Sc2SbSe in R-3m, no. 166, -3.6% (11-20) biaxial strain, out-of-plane dimension fixed; MACE-MPA-0 (machine-learned potential); energy relative to the unstrained cell 31.73 meV/atom; mean in-plane stress, positive in tension -6.754 GPa
InGa3P2Sb2 in Cmm2, no. 35; PBEsol; formation energy -0.15 eV per atom
Ca2Sb3AsP2 in P1, no. 1, lattice fixed to that of Ba2Sb3AsP2; HSE06; calculated band gap 0.67 eV
Mo3Al4 in I4/mmm, no. 139, lattice fixed to that of Fe3Al4; r²SCAN; mean distance to the nearest neighbour 2.564 Å; mean distance from the Mo site to its first shell of neighbours 2.588 Å
TiPtAl2 in P21/m, no. 11; r²SCAN+rVV10; volume 15.1 Å³ per atom
Y2Fe2O5 in P42/m, no. 84; optB88-vdW; density of states within about 0.4 eV of the Fermi level 0.355 states/eV per atom; spin polarisation near the Fermi level -97.09 %; largest spin moment on one atom 1.925 μB
SnZn4Se5 in I4/mmm, no. 139; r²SCAN; density 6.282 g/cm³; mean distance to the nearest neighbour 2.620 Å; lattice constant a 3.895 Å; lattice constant c 27.01 Å; mean distance from the Sn site to its 6 nearest neighbours 2.785 Å
Rb2AgRhCl6 in Fm-3m, no. 225; PBEsol; mean electron effective mass 0.41 electron masses
La2FeIn in P4/mmm, no. 123; r²SCAN (remark: doubtful: it relaxed to a cell whose proportions differ from the given one's by over 8%); volume 27.8 Å³ per atom
Sc4SeTe2 in R-3m, no. 166; SevenNet-0 (machine-learned potential) (remark: without LO-TO splitting); highest zone-center phonon frequency 223 cm⁻¹
C6H3F3 in C2/c, no. 15; HSE06+D3(BJ); calculated smallest direct gap 5.777 eV; hole mass (harmonic mean over directions) 4.580 m_e
palladium(II) selenide in R-3m, no. 166; r²SCAN+rVV10; volume 19.3 Å³ per atom [experiment: PdSe (P42/mbc): volume 19.50 Å³/atom (153 K, diffraction)]
Ti4CoCu8Al3 in P4/mmm, no. 123, (001) in-plane biaxial strain of +1.6%; PBEsol; strain normal to the (001) plane -2.350 %
Mg4La2PtAg in Amm2, no. 38; r²SCAN+SOC; density of states within about 0.2 eV of the Fermi level 0.522 states/eV per atom
TiRhCoPb in F-43m, no. 216; WC (remark: not the ground state); density of states within about 0.2 eV of the Fermi level 0.811 states/eV per atom; mean Fermi velocity 1.687 10⁵ m/s; spin polarisation near the Fermi level -22.77 %; largest spin moment on one atom 1.234 μB
C3H9ClSi in P21/m, at 1.5 GPa; rVV10; volume 9.5 Å³ per atom [experiment: C3H9ClSi (P21/m) at ambient pressure: volume 11.72 Å³/atom (157 K, diffraction)]
Co6AgCu in C2/m, no. 12; EAM (force field); volume 12.1 Å³ per atom
C2H8ClNOPb in P-1, no. 2; HSE06+D3(BJ); lowest optical phonon at the zone centre (negative if imaginary) 24.66 cm⁻¹
KRb2Pb2Cl8 in P-1, no. 2; PET-MAD-S 1.6 (machine-learned potential) (remark: without LO-TO splitting); highest zone-center phonon frequency 197 cm⁻¹
AgZn5 in Cmmm, no. 65; vdW-DF-cx; density of states within about 0.2 eV of the Fermi level 0.283 states/eV per atom
chrome carbide in Cmcm, no. 63, (001) in-plane biaxial strain of +2%; PET-MAD-S 1.6 (machine-learned potential); energy relative to the unstrained cell 10.59 meV/atom; mean in-plane stress, positive in tension 9.430 GPa
IrCo6Ni5 in Cmmm, no. 65, [001] axis strained by +4.5%, remaining dimensions unchanged; HISS (remark: doubtful: the run may have ended in a false, metastable or unconverged electronic or spin state); density of states within about 0.4 eV of the Fermi level 0.306 states/eV per atom; spin polarisation near the Fermi level -32.01 %; largest spin moment on one atom 2.080 μB
Sc3CuGa3Ge2 in P-62m, no. 189; MACE-MPA-0 (machine-learned potential); volume 17.3 Å³ per atom
ordered HgSe0.75Te0.25 in R3m, no. 160, (0001) in-plane biaxial strain of -2%; Stillinger-Weber (force field); volume 28.8 Å³ per atom
PdCrTe4 in P2/m, no. 10; rev-vdW-DF2; volume 25.3 Å³ per atom
Sc5GaTe4 in I4/m, no. 87, pressurized to 2 GPa; r²SCAN+rVV10; density of states within about 0.2 eV of the Fermi level 0.466 states/eV per atom
Sc6CuTeSe in P-62c, no. 190; PBEsol; volume 20.2 Å³ per atom
Rb4ZrTiAs4 in I222, no. 23, lattice fixed to that of Rb4ZrTiSb4; PBEsol; shear modulus (Hill average) 5.69 GPa; Young's modulus (Hill average) 12.51 GPa; Poisson's ratio (Hill average) 0.100; longitudinal speed of sound in a polycrystal 2.006 km/s; transverse speed of sound in a polycrystal 1.338 km/s
Fe6IrPtAl8 in I4/mmm, no. 139; BEEF-vdW (remark: doubtful); net magnetic moment 0.17 μB per atom
In2Ga3Al2As7 in R3m, no. 160; r²SCAN; mean electron effective mass 0.05 electron masses
TaV3Co4Si4 in Pm, no. 6; PBEsol; volume 12.0 Å³ per atom
Pd2Au8InSn in P-1, no. 2, (001) in-plane biaxial strain of -0.75%; r²SCAN; volume 17.7 Å³ per atom